Calculated properties

## LaOBiSe2 (P4/nmm), on the lattice of LaOBiS2
PBE+D3(BJ) results
lowest zone-centre optic mode frequency (negative when imaginary): 24.42 cm-1

## InS (P-6m2), on the lattice of InSe
PBE+D3(BJ) results
CBM effective mass: 0.13 m0
observed: unstrained InS (orthorhombic, Pnnm): electron mass 0.4 m_e

## GaInSTe (Pmn2_1, #31), -1.5% uniaxial strain along [100]
revPBE+D3(BJ) results
hole effective mass (harmonic mean over directions): 0.379 m0

## O6PbSnZr2 (R3m, #160)
PBEsol results
formation energy per atom: -2.57 eV per atom

## AsBrFe2 (P-6m2, #187), at 5 GPa
PBEsol results
density of electronic states g(E) within roughly 0.2 eV on either side of the Fermi level: 0.930 states/eV per atom
mean magnitude of the group velocity on the Fermi surface: 2.064 10⁵ m/s
near-EF spin polarization: -51.50 %
largest atomic spin magnetic moment: 1.817 Bohr magnetons

## Ni2GeSi (P21/m)
PET-OMat-S (machine-learned potential) results
Voigt–Reuss–Hill shear modulus: 55.37 GPa
E_Hill: 147.4 GPa
Poisson's ratio (Voigt–Reuss–Hill average): 0.331
longitudinal sound velocity vl (polycrystalline): 5.591 km/s
polycrystalline shear wave velocity: 2.808 km/s
elastic Debye temperature θD: 399.8 K

## wurtzite GeSi (P6_3mc, #186)
GFN1-xTB (tight binding) results
incompressibility: 76 GPa

## CdPbS2 (R-3m, #166), on the lattice of PbZnS2
PBEsol+D3(BJ) results
calculated minimum direct energy gap: 1.196 eV

## Co3Cu2Pd (P3m1, #156)
MACE-MPA-0 (machine-learned potential) results
atomic volume: 12.2 Å³/atom

## B2 MnPd
PBE results
remark: doubtful: it includes the strain energy of another functional's geometry
formation energy per atom: -0.16 eV per atom

## CHfO6Si (P1, #1), +2% biaxial strain in the (100) plane
PBEsol results
maximum first-shell C–neighbour separation r_max: 1.536 Å
strain along the (100) plane normal: -1.371 %

## As2B3Sb (Imm2, #44), on the lattice of B3P2Sb
revPBE+D3(BJ) results
calculated minimum direct energy gap: 1.289 eV

## WZrS2Te2 (P-6m2), +0.5% biaxial strain in the (0001) plane
rVV10 results
atomic volume: 24.7 Å³/atom

## Mo4SSeTe6 (P3m1, #156), -0.8% biaxial strain in the (0001) plane
HSE06 results
calculated minimum direct energy gap: 0.697 eV

## CoCu2S4Sn (Fmm2, #42), +2% biaxial strain in the (001) plane
PBEsol results
largest atomic spin magnetic moment: 1.864 Bohr magnetons
strain energy: 3.877 meV/atom
average in-plane stress (tensile positive): 1.712 GPa

## half-Heusler HfNiSi, +1.5% biaxial strain in the (001) plane
GW (G0W0@PBE) results
calculated Eg: 1.18 eV

## PbSb (I-4m2, #119)
PBEsol results
atomic volume: 29.9 Å³/atom

## Li2GeO3 (Cmc21)
r2SCAN results
CBM effective mass: 0.53 m0

## AlC2W3 (P6_3/mmc, #194), -1.6% uniaxial strain along [0001]
PET-OMAD-S (machine-learned potential) results
atomic volume: 12.1 Å³/atom

## GeNbSiTi (Pmm2, #25), +2% biaxial strain in the (001) plane
r2SCAN results
lattice parameter along the a axis: 3.657 Å
b lattice parameter: 7.732 Å
lattice parameter c: 4.575 Å
volumetric mass density: 6.200 g/cc
average nearest-neighbour interatomic distance: 2.642 Å
shortest Nb nearest-neighbour distance: 2.599 Å

## CrMnPSb (P3m1, #156)
PET-OMat-S (machine-learned potential) results
formation energy per atom: -0.13 eV per atom

## AsBInN (R3m, #160)
PET-MAD-S 1.6 (machine-learned potential) results
atomic volume: 14.8 Å³/atom

## WSi (P-6m2)
PBEsol results
second-order elastic constant C13: 206.9 GPa
second-order elastic constant C33: 425.4 GPa
second-order elastic constant C44: 210.5 GPa
Poisson's ratio (Voigt–Reuss–Hill average): 0.283
longitudinal sound velocity vl (polycrystalline): 5.701 km/s
polycrystalline shear wave velocity: 3.136 km/s

## CMoNZr (R3m, #160)
optB88-vdW results
remark: doubtful: it includes the strain energy of another functional's geometry
formation energy per atom: -0.99 eV per atom

## Co4GeSn (P-6m2, #187)
MACE-MPA-0 (machine-learned potential) results
Voigt–Reuss–Hill shear modulus: 40.15 GPa
E_Hill: 112.2 GPa
second-order elastic constant C11: 273.5 GPa
second-order elastic constant C12: 196.2 GPa
second-order elastic constant C13: 97.96 GPa
second-order elastic constant C33: 315.4 GPa

## rutile GeO2 (P42/mnm), on the lattice of VO2
PBEsol results
second-order elastic constant C33: 595.3 GPa
second-order elastic constant C44: 127.3 GPa
Poisson's ratio (Voigt–Reuss–Hill average): 0.236
longitudinal sound velocity vl (polycrystalline): 7.683 km/s
polycrystalline shear wave velocity: 4.515 km/s
elastic Debye temperature θD: 700.8 K
observed: unstrained GeO2 (P42/mnm): C33 599.4 GPa (single crystal, ultrasonics), C44 161.5 GPa (single crystal, ultrasonics); unstrained GeO2 (rutile, P42/mnm): Poisson's ratio 0.256 (293 K, Hill average of single-crystal elastic constants, ultrasonic pulse), longitudinal speed of sound 8.56 km/s (293 K, Hill average of single-crystal elastic constants, ultrasonic pulse), transverse speed of sound 4.9 km/s (298 K); unstrained GeO2 (tetragonal, P42/mnm): Debye temperature 870 K

## NiAl (R-3m)
PBE results
density of electronic states g(E) within roughly 0.2 eV on either side of the Fermi level: 0.407 states/eV per atom
mean magnitude of the group velocity on the Fermi surface: 6.291 10⁵ m/s
energy relative to the Amm2 phase: 47.60 meV/atom

## O3TiV (R-3, #148), +1% biaxial strain in the (0001) plane
SevenNet-0 (machine-learned potential) results
remark: not the ground state
strain energy: 1.379 meV/atom
average in-plane stress (tensile positive): 2.070 GPa

## Br4CdHg (P-4m2, #115), +2% biaxial strain in the (001) plane, other dimensions held
HSE06 results
calculated Eg: 2.66 eV

## SZn (P6_3mc, #186), +2% biaxial strain in the (0001) plane
Stillinger-Weber (force field) results
atomic volume: 20.1 Å³/atom
observed: unstrained SZn (8-layer polytype, P63mc): volume 19.71 Å³/atom (diffraction)

## HfSi3C2Ge2 (Amm2)
PET-OMat-S (machine-learned potential) results
formation energy per atom: 0.19 eV per atom

## cubic perovskite O3PbTi
GW (G0W0@LDA) results
calculated minimum direct energy gap: 2.822 eV